Computed values

We ran DFT (r2SCAN) on CoPO4 (P3121) and found that its computed minimum direct energy gap is 0.75 eV. In the lab, BaNb2O6 (C2221) shows a band gap of 3.84 eV (powder, diffuse reflectance). We ran hybrid DFT (HSE06) on BaNb2O6 (P63/mcm) and found that its computed minimum direct energy gap is 5.26 eV. We ran DFT (r2SCAN) on LaZnSbO (P4/nmm) and found that its computed minimum direct energy gap is 0.20 eV. Experiment gives PbSc2S4 (orthorhombic) a density of 4.711 g/cm³ (X-ray density). We ran HSEsol on PbSc2S4 (Pnma) and found that its computed minimum direct energy gap is 2.45 eV, its computed E$_{gap}$ with SO coupling is 2.10 eV, its mass per unit volume is 4.81 g/cm³ and its signed distance to the hull of all other phases (positive above) is -9 meV atom⁻¹. We ran r2SCAN+U on double perovskite Bi$_2$NiMnO$_6$ (#14) and found that its computed minimum direct energy gap is 1.20 eV. We ran DFT (r2SCAN) on Cu$_2$O$_2$Cl (#11) and found that its computed minimum direct energy gap is 0.79 eV. Experiment gives NaSbSe2 (Fm-3m) a band gap of 1.3 eV (298 K, approximate). When NaSbSe$_2$ (#166) is calculated with hybrid DFT (HSE06), the computed minimum direct energy gap is 1.41 eV. When NaOH (Cmcm) is calculated with DFT (r2SCAN), the computed minimum direct energy gap is 4.35 eV. We ran hybrid DFT (HSE06) on NaCuS (P4/nmm) and found that its computed minimum direct energy gap is 1.69 eV. We ran hybrid DFT (HSE06) on LiLu$_2$NbO$_6$ (#146) and found that its computed minimum direct energy gap is 5.80 eV and its mass per unit volume is 7.17 g/cm³. When Tl$_4$Ge$_2$Te$_5$ (#2) is calculated with hybrid DFT (HSE06), the computed minimum direct energy gap is 0.22 eV. We ran hybrid DFT (HSE06) on CsTaB$_2$O$_6$ (#9) and found that its computed minimum direct energy gap is 5.13 eV. We ran DFT (r2SCAN) on LuBiF$_6$ (#67) and found that its computed minimum direct energy gap is 5.73 eV. In experiments on Ca2Si (Pnma), the band gap is 0.9 eV (298 K). When Ca$_2$Si (#225) is calculated with DFT (PBEsol), the computed minimum direct energy gap is 0.47 eV. We ran r2SCAN+U on Mn$_2$UO$_6$ (#136) and found that its computed minimum direct energy gap is 1.48 eV. We ran hybrid DFT (HSE06) on ErCl$_3$ (#155) (remark: 4f levels left out) and found that its computed minimum direct energy gap is 5.79 eV.